At the r²SCAN level, the (0001) surface of Ti14Ge3N12 in P-6m2 shows a work function of 5.49 eV. According to r²SCAN, TlMo$_{3}$Se$_{3}$ in P6$_{3}$/m, no. 176 has a magnetic moment per atom of 0.00 μB per atom. According to r²SCAN, the (221) surface of RhVO$_{4}$ (rhodium orthovanadate) in Cmcm, no. 63 has a γ$_{surf}$ of 1.35 J/m². According to r²SCAN, Na$_{2}$Ti$_{15}$N$_{18}$ in P$\bar{3}$1m, no. 162 has a G-modulus of 108 GPa and a Young's modulus of 270 GPa. According to r²SCAN, the neutral $\mathrm{V_{In}}$ defect in Rh$_{6}$CdIn$_{5}$ in Cmmm, no. 65 has a net magnetic moment of the vacancy supercell relative to the pristine supercell of 0.00 μB. At the HSE06 level, Na$_{2}$Ca(O$_{2}$)$_{2}$ in Fddd, no. 70 shows a magnetic moment per atom of 0.00 μB per atom. According to the study of doping limits (r2SCAN+rVV10, against HSE06's band edges), SrCaCuH5 in Ama2 has a p-type Fermi level limit above E$_{v}$ of 0.86 eV, a depth of the n-type pinning level below the bottom of the conduction band of 0.47 eV and a lower of the n-type and p-type doping limits of 0.47 eV. At the HSE06 level, Zn$_{3}$WN$_{4}$ in Pbca, no. 61 shows a theoretical band gap E$_{g}$ of 3.66 eV. Measurements on Zn3WN4 (Pmn21) find a band gap of 4.0 eV (powder, diffuse reflectance). According to r2SCAN+U, Ni$_{3}$Ge$_{3}$V$_{2}$O$_{12}$ in C2/m, no. 12 has a maximum on-site magnetic moment of 1.70 μB, a magnetisation μ$_{0M}$ of 0.00 T and an energy change from FM to the most stable non-FM ordering of -27 meV per magnetic atom. At the r²SCAN level, the (110) Ga$_{9}$Ge$_{2}$BiAs$_{6}$ surface in Imm2, no. 44 shows a γ$_{surf}$ of 0.69 J/m². At the r²SCAN level, FeSn$_{4}$ in P4/mmm, no. 123 shows a ΔE$_{f}$ of 0.14 eV per atom. At the r²SCAN level, Hf$_{2}$Si$_{3}$ in P2/m, no. 10 shows a volume per atom of 17.8 A^3/atom. At the HSE06 level, Li2SiO3 in Cmc21 shows a ΔE$_{f}$ of -2.63 eV per atom. Experimentally, Li2SiO3 (Cmc21) has a formation enthalpy of -2.8469 eV/atom (298 K). According to r²SCAN, RuAl$_{6}$ in Cmcm, no. 63 has a theoretical density of 4.03 g/cm^3, an E$_{hull}$ (compound itself excluded from the hull) of 0 meV per atom, a cohesive energy per atom of 4.33 eV per atom and a DOS at the Fermi level of 0.27 per eV per atom. According to r²SCAN, MgNiInTaO6 in R3 has a compression modulus of 180 GPa. At the r²SCAN level, La$_{2}$Ti$_{2}$Si$_{2}$O$_{11}$ in C2/m, no. 12 shows a magnetic moment per atom of 0.00 μB per atom. According to r²SCAN, LiNd2I3 in I4/mmm has a volume per atom of 34.0 A^3/atom. At the r²SCAN level, NaGe$_{2}$N$_{3}$ in Cmc2$_{1}$, no. 36 shows a volume per atom of 12.2 A^3/atom. According to r2SCAN+rVV10, the (100) pyrite-type rhodium ditelluride surface has a work function of 4.62 eV. According to DD-RSH-CAM with spin-orbit coupling, HgAlSiO4(OH) in Pnma has a theoretical band gap E$_{g}$ of 5.15 eV. According to r²SCAN, the (20-1) surface of TiO2 in Cm has a γ$_{surf}$ of 0.42 J/m². In experiments on TiO2 (rutile, P42/mnm), the mean surface energy is 2.2 J/m² (anhydrous surface). At the r2SCAN+rVV10 level, MgCd$_{2}$Zn$_{2}$Se$_{5}$ in I$\bar{4}$m2, no. 119 shows a ΔE$_{f}$ of -0.90 eV per atom. According to r²SCAN, ordered Hf$_{0.5}$Ti$_{0.5}$O$_{2}$ in P2/c, no. 13 has a compression modulus of 167 GPa. Experimentally, Hf0.5Ti0.5O2 (columbite-type (alpha-PbO2), disordered cations, Pbcn) has a bulk modulus of 147 GPa (ceramic, 300 K, high-pressure x-ray diffraction). At the r²SCAN level, RbMo3O6 in P21/m, No. 11 shows a theoretical density of 5.15 g/cm^3, an E$_{hull}$ (compound itself excluded from the hull) of 9 meV per atom, a cohesive energy per atom of 5.53 eV per atom and a DOS at the Fermi level of 0.19 per eV per atom.